| formula | symmetry | system | experiment | functional | remark | result |
|---|---|---|---|---|---|---|
| ordered Ta₀.₂₅Nb₀.₇₅O₂ | #65 | (001) biaxial strain, ε = -1% | - | PBE | - | volume 11.9 Å³ per atom |
| InPO₄ | #65 | - | InPO4 (Cmcm): density = 4.9 g/cm³ | r2SCAN | - | density 5.832 g/cm³; mean distance to the nearest neighbour 1.768 Å; lattice constant a 6.249 Å; lattice constant b 6.658 Å; lattice constant c 2.871 Å; mean distance from the P site to its 6 nearest neighbours 1.761 Å |
| ScSr₂TaO₆ | #25 | ε_[100] = +1.5%, uniaxial | - | PBE | - | volume 13.8 Å³ per atom |
| low cristobalite (SiO₂) | - | ε_[110] = +1%, uniaxial | unstrained SiO2 (P41212): volume = 14.11 Å³/atom (10 K, diffraction) | non-SCC DFTB (tight binding) | - | volume 13.7 Å³ per atom |
| PdPt3SiGe3 | Pm | - | - | MACE-MPA-0 (machine-learned potential) | without LO-TO splitting | highest zone-center phonon 323 cm⁻¹ |
| SrPbTi₂O₆ | #25 | - | - | PBEsol | doubtful: it includes the strain energy of another functional's geometry | formation energy -2.77 eV per atom |
| Pd3Ni3In2Sb2 | Pmm2 | - | - | PBEsol | - | formation energy -0.25 eV per atom |
| AgLiSb₂F₁₂ | #166 | under 10 GPa pressure | - | HSE06@PBE | - | calculated smallest direct gap 3.654 eV |
| Hf3GeO8 | P-43m | +2% biaxial strain in the (111) plane | - | SevenNet-l3i5 (machine-learned potential) | - | energy relative to the unstrained cell 8.017 meV/atom; mean in-plane stress, positive in tension 5.741 GPa |
| Mg₄PbP₂Bi₂ | #123 | - | - | PBEsol | - | density of states within about 0.2 eV of the Fermi level 0.602 states/eV per atom |
| ordered Sn₀.₅Ge₀.₅O₂ | #65 | under 5 GPa pressure | - | HSE06@PBE | - | calculated smallest direct gap 3.081 eV |
| rock-salt AgCl | Fm-3m | - | static permittivity = 11.2 (298 K, at 1 MHz) | LDA | - | static dielectric constant 11.5 |
| ZrGe₃Si₂N₈ | #5 | (001) biaxial strain, ε = +3% | - | PBEsol | - | volume 11.7 Å³ per atom |
| ordered K₀.₇₅Na₀.₂₅LiS | #215 | - | - | PET-OMAD-S+D3(BJ) (machine-learned potential) | - | lowest optical phonon at the zone centre (negative if imaginary) -102.7 cm⁻¹ |
| TiMo₂CN₂ | #164 | - | - | PBEsol | - | calculated band gap 0.00 eV |
| NbS₂ | - | sheet, under an in-plane biaxial strain of -1.5% | - | r2SCAN | - | work function 5.41 eV |